With diffusion Monte Carlo on cohesion (with LDA's fixed nodes, against r2SCAN+rVV10), we obtain for Sb<sub>2</sub>O<sub>3</sub> (#227) a cohesive energy correction ΔE<sub>coh</sub> from diffusion quantum Monte Carlo of -0.14 eV atom⁻¹.
Calculations on Fe3Al8 (C2/c) with r2SCAN yield a shear modulus of 93 GPa and a Young's modulus E of 220 GPa.
Calculations on the (01-18) facet of Li<sub>2</sub>RuNbO<sub>6</sub> (#148) with r2SCAN yield an E<sub>surf</sub> of 0.7 J m⁻².
Calculations on Ca<sub>2</sub>Si (#129) with r2SCAN yield an enthalpy of formation of -0.4 eV atom⁻¹. Measurements on Ca2Si (Pnma) find a formation enthalpy of -168 kJ/mol (powder, 298 K, Knudsen effusion mass spectrometry and microbalance).
Calculations on Nb<sub>5</sub>MoBiSb (#25) with r2SCAN yield a magnetic moment per atom of 0.0 μB per atom.
With HSE06, we obtain for MgCN<sub>2</sub> (#194) a computed band gap E<sub>g</sub> of 4.9 eV.
Calculations on ScGa2N3 (Pmn21) with r2SCAN yield a computed band gap E<sub>g</sub> of 1.5 eV.
With r2SCAN, we obtain for the (103) surface of Ta3W (P4/mmm) an E<sub>surf</sub> of 2.9 J m⁻².
With r2SCAN+U, we obtain for Ni<sub>2</sub>MoO<sub>6</sub> (#2) (remark: the magnetic order is undecided) a max. atomic moment of 1.64 Bohr magnetons, a saturation magnetic polarisation J<sub>s</sub> of 0.44 T, an absolute spin polarisation at the Fermi level of 100 % and an energy of the lowest non-ferromagnetic order relative to the ferromagnetic state of 1 meV per magnetic atom.
With r2SCAN+rVV10, we obtain for BiInNbTe<sub>5</sub> (#2) a cell volume per atom of 33 Å³ per atom.
Calculations on BaYGaO<sub>4</sub> (#62) (spin-unpolarized) with r2SCAN+U yield a cell volume per atom of 14 Å³ per atom.
With r2SCAN+rVV10, we obtain for V<sub>2</sub>O<sub>5</sub> (#62) a magnetic moment per atom of 0.0 μB per atom.
Calculations on CoPd<sub>4</sub>Cu<sub>3</sub> (#229) (double counting: fixed, bands: r2scan, kelvin: 600) with r2SCAN+DMFT at 600 K with a fixed double counting, paramagnetic yield a paramagnetic DMFT band gap of 0.0 eV, a largest persistent on-site moment along one axis in the paramagnetic DMFT solution of 1.92 Bohr magnetons and a largest unscreened (instantaneous) local moment along one axis within DMFT of 2.01 Bohr magnetons.
With r2SCAN+rVV10, we obtain for Cu2Te3 (P-3m1) (no spin) a cell volume per atom of 23 Å³ per atom.
Calculations on Fe<sub>2</sub>(SO<sub>4</sub>)<sub>2</sub>(OH)<sub>2</sub>·7H<sub>2</sub>O (#1) with r2SCAN+U+rVV10 yield a ρ of 2.34 g/cm3 and a decomposition energy (negative if stable) of 18 meV/atom. In the lab, Fe2(SO4)2(OH)2(H2O)7 (hohmannite, triclinic, P-1) shows a density of 2.2 g/cm³ (specific gravity of mineral).
With r2SCAN, we obtain for Sr<sub>6</sub>Ge (#12) a ρ of 3.04 g/cm3, a cohesive energy E<sub>c</sub> of 2.35 eV atom⁻¹ and a DOS at E<sub>F</sub> of 0.37 per eV per atom.
With r2SCAN, we obtain for YAuF6 (C2/c) a ρ of 5.31 g/cm3, a decomposition energy (negative if stable) of 41 meV/atom and a cohesive energy E<sub>c</sub> of 4.39 eV atom⁻¹.
With r2SCAN, we obtain for SrV<sub>3</sub>NSe<sub>4</sub> (#10) a cell volume per atom of 21 Å³ per atom.
With r2SCAN, we obtain for CaRuSb<sub>2</sub>Te<sub>6</sub> (#31) an enthalpy of formation of -0.5 eV atom⁻¹.
With a learned potential, at 300 K with vibrations, on a structure that the potential relaxed and DFT didn't, we obtain for Tc2ZnSi3 (Amm2) a mean atomic volume at T = 300 K from a machine-learned force field with lattice vibrations of 13.04 Å³ per atom.
Calculations on Cs<sub>5</sub>AuSn<sub>4</sub> (#82) with r2SCAN yield a ρ of 4.49 g/cm3, a decomposition energy (negative if stable) of 37 meV/atom and a cohesive energy E<sub>c</sub> of 2.34 eV atom⁻¹.
With r2SCAN, we obtain for CaIn<sub>2</sub>O<sub>2</sub> (#164) a ρ of 5.85 g/cm3, a decomposition energy (negative if stable) of 214 meV/atom, a cohesive energy E<sub>c</sub> of 4.21 eV atom⁻¹ and a DOS at E<sub>F</sub> of 0.23 per eV per atom.
Calculations on NiSc<sub>2</sub>Se<sub>5</sub> (#164) with r2SCAN+rVV10 yield a magnetic moment per atom of 0.0 μB per atom.
With r2SCAN, we obtain for MoRu<sub>3</sub>P<sub>2</sub> (#26) a computed band gap E<sub>g</sub> of 0.0 eV.
Calculations on LiGa(CO<sub>3</sub>)<sub>2</sub>·10H<sub>2</sub>O (#2) with HSE06 yield a computed E<sub>g</sub>^dir of 6.68 eV.
With r2SCAN+rVV10, we obtain for YPS<sub>4</sub> (#14) a cell volume per atom of 26 Å³ per atom. In experiments on YPS4 (I41/acd), the volume is 22.47 Å³/atom (diffraction).
With r2SCAN, we obtain for HfTi<sub>2</sub>O (#65) a magnetic moment per atom of 0.0 μB per atom.
Calculations on Sr2FeAuS4 (Cmcm) with r2SCAN yield a magnetic moment per atom of 0.0 μB per atom.
With r2SCAN+rVV10, we obtain for CoPt<sub>2</sub>Te<sub>4</sub> (#12) a ρ of 9.93 g/cm3, a decomposition energy (negative if stable) of 130 meV/atom, a cohesive energy E<sub>c</sub> of 4.13 eV atom⁻¹ and a DOS at E<sub>F</sub> of 0.40 per eV per atom.
With HSE06, we obtain for Cs<sub>2</sub>Ba<sub>4</sub>Fe<sub>4</sub>Sn<sub>3</sub>O<sub>17</sub> (#155) a magnetic moment per atom of 0.0 μB per atom.
With r2SCAN, we obtain for zinc-blende InSb (#216) a ρ of 5.58 g/cm3, a decomposition energy (negative if stable) of -234 meV/atom and a DOS at E<sub>F</sub> of 0.00 per eV per atom. In the lab, it shows a density of 5.789 g/cm³ (single crystal, 293 K).
Calculations on HfGe<sub>4</sub>Bi<sub>5</sub> (#1) with r2SCAN+rVV10 yield an enthalpy of formation of 0.0 eV atom⁻¹.